{"formula": "Ag3Sb", "sg": "Pmm2", "xc": "GGA-PBE", "lattice constant a [Å]": 3.254, "lattice constant b [Å]": 4.787, "lattice constant c [Å]": 5.171, "experiment": "a = 3.008, b = 4.828, c = 5.214 Å (on the paper's own axes)"}
{"formula": "β-H2CdO2", "case": "silver on the cadmium site (Ag_{Cd}), 16.7% Ag", "xc": "PBE+D3(BJ)", "lattice constant a [Å]": 3.542, "lattice constant c [Å]": 4.559, "mean distance from the doped site to its 6 nearest neighbours [Å]": 2.342, "change in volume per atom [%]": -0.459}
{"formula": "VNiSi", "sg": "F-43m", "xc": "GGA-PBE", "lattice constant a [Å]": 5.481}
{"formula": "ordered In0.5Ga0.5Sb", "sg": "Cm", "xc": "GGA-PBE", "lattice constant a [Å]": 6.430, "lattice constant b [Å]": 5.824, "lattice constant c [Å]": 6.393, "density [g/cm³]": 6.761, "mean distance to the nearest neighbour [Å]": 2.900, "β of the conventional cell [°]": 118.6}
{"formula": "AgAlTe2", "sg": "Pm", "xc": "GGA-PBEsol", "lattice constant a [Å]": 7.409, "lattice constant b [Å]": 7.802, "lattice constant c [Å]": 7.466, "β of the conventional cell [°]": 93.18}
{"formula": "Al3PAs2", "sg": "Imm2", "xc": "GGA-PBEsol", "lattice constant a [Å]": 3.967, "lattice constant b [Å]": 11.90, "lattice constant c [Å]": 5.609, "density [g/cm³]": 3.284, "mean distance to the nearest neighbour [Å]": 2.401, "mean distance from Al to its 4 nearest neighbours [Å]": 2.429}
{"formula": "HfNbCN", "sg": "R3m", "xc": "r²SCAN", "lattice constant a [Å]": 3.183, "lattice constant c [Å]": 15.69}
{"formula": "ordered Hf0.25Ti0.75O2", "sg": "Cm", "case": "nitrogen on the oxygen site (N_{O}) (site 1 of 8), 1 in 24", "xc": "GGA-PBEsol", "lattice constant a [Å]": 12.48, "lattice constant b [Å]": 3.794, "lattice constant c [Å]": 6.639, "mean distance from the doped site to its 3 nearest neighbours [Å]": 2.011, "change in volume per atom [%]": 0.594}
{"formula": "WMoS2Se2", "sg": "P-6m2", "case": "Br substituting for S, 1 in 8", "xc": "PBE+D3(BJ)", "lattice constant a [Å]": 3.218, "lattice constant c [Å]": 12.53, "mean distance from the doped site to its 3 nearest neighbours [Å]": 2.648, "change in volume per atom [%]": 1.092}
{"formula": "HfC", "sg": "P6_3mc", "xc": "GGA-PBE", "lattice constant a [Å]": 3.662, "lattice constant c [Å]": 10.87}
{"formula": "Hf2ZrC3", "sg": "P-3m1", "xc": "GGA-PBEsol", "lattice constant a [Å]": 3.272, "lattice constant c [Å]": 8.014, "density [g/cm³]": 10.82, "mean distance to the nearest neighbour [Å]": 2.310, "shortest distance between two atoms [Å]": 2.305}
{"formula": "ordered Sn0.5Ge1.5SiN4", "sg": "Pm", "xc": "r²SCAN", "lattice constant a [Å]": 7.979, "lattice constant b [Å]": 3.070, "lattice constant c [Å]": 8.076}
{"formula": "Ag2ZnO4", "sg": "I4_1/amd", "xc": "GGA-PBEsol", "lattice constant a [Å]": 5.789, "lattice constant c [Å]": 10.88}
{"formula": "R8 Si", "sg": "R-3", "case": "Sb substituting for Si (site 2 of 2), 1 in 32", "xc": "GGA-PBE", "lattice constant a [Å]": 9.544, "lattice constant c [Å]": 5.687, "mean distance from the doped site to its 4 nearest neighbours [Å]": 2.637, "change in volume per atom [%]": 2.149}
{"formula": "B33 ZrNi", "xc": "GGA-PBEsol", "lattice constant a [Å]": 3.255, "lattice constant b [Å]": 9.863, "lattice constant c [Å]": 4.019, "density [g/cm³]": 7.719, "mean distance to the nearest neighbour [Å]": 2.617, "shortest distance between two atoms [Å]": 2.590, "experiment": "a = 3.262, b = 9.972, c = 4.103 Å (orthorhombic Cmcm, 300 K, powder XRD, on the paper's own axes)"}
{"formula": "Cd3BeS3Se", "sg": "R3m", "case": "chlorine on the selenium site (Cl_{Se}), 1 in 4", "xc": "r²SCAN", "lattice constant a [Å]": 7.990, "lattice constant c [Å]": 10.05, "mean distance from the doped site to its nearest neighbour [Å]": 2.218, "change in volume per atom [%]": 0.727}